Simulation summary

We ran HSE06 on the (11$\bar{2}$0) surface of Mg$_3$STe$_2$ [P$\bar{3}$m1, #164] (film 6.0 angstroms in thickness) and found that its computed smallest valence-to-conduction band gap at the same k-point is 0.680 eV.

We ran r2SCAN+rVV10 on the (11$\bar{2}$0) surface of ordered Ga$_{0.5}$Al$_{0.5}$N [P3m1, #156] (film 6.3 angstroms in thickness) and found that its computed smallest valence-to-conduction band gap at the same k-point is 2.538 eV.

When the (10$\bar{1}$0) surface of α-gallium(III) fluoride (film 7.2 angstroms in thickness) is calculated with HSE06@PBE, the computed smallest valence-to-conduction band gap at the same k-point is 5.914 eV. As measured, bulk GaF3 (R-3c) has a band gap of 9.8 eV.

We ran HSE06 on a 2D sheet of InGaSSe [R3m, #160] (2L) and found that its computed smallest valence-to-conduction band gap at the same k-point is 2.080 eV.

We ran PW91 on B$_2$NP [R3m, #160] and found that its computed smallest valence-to-conduction band gap at the same k-point is 1.567 eV.

When the (10$\bar{1}$0) surface of ordered KCl$_{0.5}$Br$_{0.5}$ [R$\bar{3}$m, #166] (film 7.6 angstroms in thickness) is calculated with HSE06@PBE, the computed smallest valence-to-conduction band gap at the same k-point is 3.824 eV.

When the (001) surface of carbon [Ia$\bar{3}$, #206] (6.7 Å layer with hydrogen surface passivation) is calculated with r²SCAN, the computed smallest valence-to-conduction band gap at the same k-point is 3.082 eV. Experiment gives bulk C (diamond, Fd-3m) a smallest direct gap of 7.3 eV.

We ran HSE06@PBE on a sheet of gamma-InSe [R3m] (2 layers) and found that its computed smallest valence-to-conduction band gap at the same k-point is 1.696 eV. When bulk InSe (rhombohedral, R3m) is measured, the smallest direct gap is 1.35 eV.

We ran HSEsol on the (10$\bar{1}$0) surface of wurtzite copper monochloride [P6$_3$mc, #186] (film 13.2 angstroms in thickness) and found that its computed smallest valence-to-conduction band gap at the same k-point is 2.633 eV. When bulk CuCl (sphalerite, F-43m) is measured, the band gap is 3.4 eV (4.2 K, direct).

We ran PBEsol on the (110) surface of Zn2GeO4 [I-42d] (12.6 Å film) and found that its computed smallest valence-to-conduction band gap at the same k-point is 2.116 eV. In the lab, bulk Zn2GeO4 (R-3) shows a band gap of 4.68 eV.

When the (11-20) surface of Ga3AlAs4 [P3m1] (10.1 Å film) is calculated with PBE0@PBE, the computed smallest valence-to-conduction band gap at the same k-point is 2.522 eV. In experiments on Ga0.75Al0.25As (alloy, F-43m), the band gap is 1.81 eV (film, 300 K, direct, reflectivity).

We ran HSE06@PBE on the barium lanthanum tantalum oxide Ba$_2$LaTaO$_6$ [C2/m, #12] and found that its computed smallest valence-to-conduction band gap at the same k-point is 5.612 eV.

We ran r2SCAN+rVV10 on the (100) surface of ordered Sn$_{0.5}$Si$_{0.5}$O$_2$ [P$\bar{4}$2$_1$m, #113] (film 8.9 angstroms in thickness) and found that its computed smallest valence-to-conduction band gap at the same k-point is 2.519 eV.

When the (11$\bar{2}$0) surface of ferroelectric lithium metaniobate [R3c, #161] (film 7.7 angstroms in thickness) is calculated with optB88-vdW, the computed smallest valence-to-conduction band gap at the same k-point is 2.915 eV. As measured, bulk LiNbO3 (R3c) has a smallest direct gap of 3.9 eV (single crystal, 298 K, direct transition).

We ran HSE06@PBE on a sheet of Ga3SeS2 [C2/m] (1 layer) and found that its computed smallest valence-to-conduction band gap at the same k-point is 3.205 eV.

We ran HSE06@PBE on the barium silver antimonide Ba$_2$AgSb [Fm$\bar{3}$m, #225] and found that its computed smallest valence-to-conduction band gap at the same k-point is 0.941 eV.

When the lead tin oxide PbSn$_3$O$_4$ [Pmm2, #25] is calculated with PBE+D3(BJ), the computed smallest valence-to-conduction band gap at the same k-point is 1.842 eV.

When the (100) surface of lithium lutetium chloride Li$_2$LuCl$_5$ [I4/m, #87] (film 8.1 angstroms in thickness) is calculated with HSE06@PBE, the computed smallest valence-to-conduction band gap at the same k-point is 5.279 eV.

When the (110) surface of ordered Si$_{1.5}$Ge$_{0.5}$C [C222$_1$, #20] (film 13.6 angstroms in thickness) is calculated with HSE06@PBE, the computed smallest valence-to-conduction band gap at the same k-point is 1.236 eV.

We ran PBEsol on tetragonal zircon bismuth vanadium tetraoxide [I4$_1$/amd, #141] and found that its computed smallest valence-to-conduction band gap at the same k-point is 2.502 eV.

We ran HSE06+D3(BJ) on rhombohedral bismuth(III) iodide and found that its computed smallest valence-to-conduction band gap at the same k-point is 3.019 eV. In the lab, BiI3 (R-3) shows a smallest direct gap of 1.96 eV (single crystal, spectroscopic ellipsometry).

When the (100) surface of ordered Ga$_{0.2}$Al$_{0.8}$As [Imm2, #44] (film 8.0 angstroms in thickness) is calculated with HSE06@PBE, the computed smallest valence-to-conduction band gap at the same k-point is 1.772 eV.

We ran HSEsol on the (110) surface of ordered Sc$_{0.5}$Al$_{0.5}$N [P4/mmm, #123] (film 6.4 angstroms in thickness) and found that its computed smallest valence-to-conduction band gap at the same k-point is 2.345 eV.

When the (110) surface of zinc-blende gallium monophosphide [F$\bar{4}$3m, #216] (film 9.7 angstroms in thickness) is calculated with PBEsol, the computed smallest valence-to-conduction band gap at the same k-point is 1.611 eV. When bulk GaP (F-43m) is measured, the smallest direct gap is 2.78 eV (E0 end point of the alloy series).